First-principles data

fluorite-type nickel disilicide / HSEsol / electronic DOS in a window of about ±0.4 eV centered on the Fermi energy 0.232 states/eV per atom
orthorhombic Nb6Cu3Ag (Amm2, #38) / r2SCAN+D3(BJ)-ATM / electronic DOS in a window of about ±0.4 eV centered on the Fermi energy 0.571 states/eV per atom / E_mix (ref. Nb3Cu2 and Nb3Ag2, both I4/mmm) 18.83 meV atom⁻¹
orthorhombic Mg3CdIn2Bi2 (Fmmm, #69) / optB88-vdW / electronic DOS in a window of about ±0.4 eV centered on the Fermi energy 0.389 states/eV per atom
cubic Ru4Ni3PdP4 (P-43m, #215) / BEEF-vdW (remark: doubtful) / electronic DOS in a window of about ±0.4 eV centered on the Fermi energy 0.564 states/eV per atom
monoclinic HfMoSn2S8 (C2/m, #12), (010) biaxial strain, ε = +0.75% / HSE06 hybrid DFT / electronic DOS in a window of about ±0.4 eV centered on the Fermi energy 0.212 states/eV per atom / strain energy Es 0.710 meV atom⁻¹ / average of the two in-plane principal stresses (tension taken as positive) 0.710 GPa
triclinic HfTa2Nb2 (P-1, #2) / DFT-LDA / electronic DOS in a window of about ±0.4 eV centered on the Fermi energy 1.362 states/eV per atom
Zr3Ta2Al (Cmmm) / DFT (PBEsol) / electronic DOS in a window of about ±0.4 eV centered on the Fermi energy 1.165 states/eV per atom / maximum phonon frequency at Γ (simulation cell) 301.1 cm^-1
La10PN (P2/m) / r2SCAN meta-GGA / electronic DOS in a window of about ±0.4 eV centered on the Fermi energy 1.243 states/eV per atom / arithmetic mean of the Voigt and Reuss shear moduli 10.72 GPa / Hill-averaged Young's modulus 28.53 GPa / Poisson's ratio from the Hill-averaged bulk and shear moduli 0.331 / polycrystalline longitudinal sound velocity 2.715 km/s / polycrystalline shear wave velocity 1.365 km/s
orthorhombic Li3Co4Ni2Ge3 (Imm2, #44) / r2SCAN meta-GGA / electronic DOS in a window of about ±0.4 eV centered on the Fermi energy 0.378 states/eV per atom / maximum phonon frequency at Γ (simulation cell) 499.8 cm^-1 / E_mix (ref. LiCo2Ge and LiNi2Ge, both Fm-3m) -14.15 meV atom⁻¹
L12 Fe3Ga / r2SCAN meta-GGA / electronic DOS in a window of about ±0.4 eV centered on the Fermi energy 0.453 states/eV per atom / degree of spin polarisation around EF -44.12 % / maximum site-projected spin moment 2.594 μ_B [lab value: Fe3Ga (Fm-3m): ordered moment = 1.7 μB (for Fe)]
Ti4Cr4C3N (I4mm) / DFT (PBEsol) / electronic DOS in a window of about ±0.4 eV centered on the Fermi energy 0.410 states/eV per atom
trigonal Ti3W3Al2C4 (P3m1, #156) / DFT (PBEsol) / electronic DOS in a window of about ±0.4 eV centered on the Fermi energy 0.379 states/eV per atom / arithmetic mean of the Voigt and Reuss shear moduli 147.5 GPa / Hill-averaged Young's modulus 363.4 GPa / C11 415.6 GPa / C12 130.3 GPa / C13 139.9 GPa
orthorhombic ZrMoSe4 (Pmmn, #59) / GFN1-xTB (tight binding) (remark: doubtful: it relaxed to a cell whose proportions differ from the given one's by over 8%) / electronic DOS in a window of about ±0.4 eV centered on the Fermi energy 0.691 states/eV per atom
cubic NiAlIn (F-43m, #216) / DFT-LDA (remark: doubtful) / electronic DOS in a window of about ±0.4 eV centered on the Fermi energy 0.382 states/eV per atom
tetragonal Mg2InBi (P4/mmm, #123) / HSE06 hybrid DFT / electronic DOS in a window of about ±0.4 eV centered on the Fermi energy 0.316 states/eV per atom
trigonal SnGeSi4 (P3m1, #156), [0001] axis strained by +1.6%, remaining dimensions unchanged / SCAN+rVV10 / electronic DOS in a window of about ±0.4 eV centered on the Fermi energy 0.084 states/eV per atom
orthorhombic Ti6Nb3NiPd2 (Cmmm, #65) / r2SCAN+rVV10 / electronic DOS in a window of about ±0.4 eV centered on the Fermi energy 0.978 states/eV per atom
SnGe13 (I-4m2) / DFT (PBEsol) / electronic DOS in a window of about ±0.4 eV centered on the Fermi energy 0.062 states/eV per atom / arithmetic mean of the Voigt and Reuss shear moduli 43.03 GPa / Hill-averaged Young's modulus 105.6 GPa / C11 125.7 GPa / C12 25.01 GPa / C13 42.91 GPa
tetragonal GdCo2Si2 (I4/mmm, #139) / PBEsol+SOC / electronic DOS in a window of about ±0.4 eV centered on the Fermi energy 0.631 states/eV per atom / maximum site-projected spin moment 6.780 μ_B / largest orbital moment magnitude on any atom 0.023 μ_B
Mg3Hf5ZrIn3 (P-1) / DFT-LDA / electronic DOS in a window of about ±0.4 eV centered on the Fermi energy 0.840 states/eV per atom
monoclinic ordered Si1.5Ge0.5C (Cm, #8) / r2SCAN meta-GGA / electronic DOS in a window of about ±0.4 eV centered on the Fermi energy 0.137 states/eV per atom / maximum phonon frequency at Γ (simulation cell) 853.2 cm^-1
rhombohedral SrY2Al9 (R-3m, #166) / DFT (PBEsol) / electronic DOS in a window of about ±0.4 eV centered on the Fermi energy 0.464 states/eV per atom / arithmetic mean of the Voigt and Reuss shear moduli 40.38 GPa / Hill-averaged Young's modulus 102.3 GPa / C11 132.8 GPa / C12 37.56 GPa / C13 43.17 GPa
trigonal Ba3ZrAl2O9 (P-3m1, #164) / HSE06 hybrid DFT / electronic DOS in a window of about ±0.4 eV centered on the Fermi energy 0.560 states/eV per atom / maximum phonon frequency at Γ (simulation cell) 726.2 cm^-1
tetragonal Ti2CoNi3Al6 (I4mm, #107) / DFT-LDA / electronic DOS in a window of about ±0.4 eV centered on the Fermi energy 0.643 states/eV per atom
CdSc2Zn (P4/mmm) / r2SCAN meta-GGA / electronic DOS in a window of about ±0.4 eV centered on the Fermi energy 0.750 states/eV per atom / maximum phonon frequency at Γ (simulation cell) 226.8 cm^-1
trigonal Mg2Y2LuIn (P-3m1, #164) / MS-PBEl / electronic DOS in a window of about ±0.4 eV centered on the Fermi energy 0.730 states/eV per atom / E_mix (ref. Mg2Y3In and Mg2Lu3In, both P-3m1) -2.699 meV atom⁻¹
MoSn3S6Se2 (C2/m) / AM05 / electronic DOS in a window of about ±0.4 eV centered on the Fermi energy 0.529 states/eV per atom
trigonal Sn2Mo2SSe7 (P3m1, #156) / r2SCAN+SOC / electronic DOS in a window of about ±0.4 eV centered on the Fermi energy 0.216 states/eV per atom
orthorhombic ZrMoS4 (Pmmn, #59), +2.4% [100] uniaxial strain / SCAN / electronic DOS in a window of about ±0.4 eV centered on the Fermi energy 0.555 states/eV per atom
tetragonal SrRu2GeAs (I4mm, #107) / SCAN+rVV10 / electronic DOS in a window of about ±0.4 eV centered on the Fermi energy 0.445 states/eV per atom
TaVAl (Imma) / optB86b-vdW / electronic DOS in a window of about ±0.4 eV centered on the Fermi energy 0.845 states/eV per atom
tetragonal IrCo2Ga3 (P4/mmm, #123) / HSE03 / electronic DOS in a window of about ±0.4 eV centered on the Fermi energy 0.326 states/eV per atom / degree of spin polarisation around EF -35.41 % / maximum site-projected spin moment 1.341 μ_B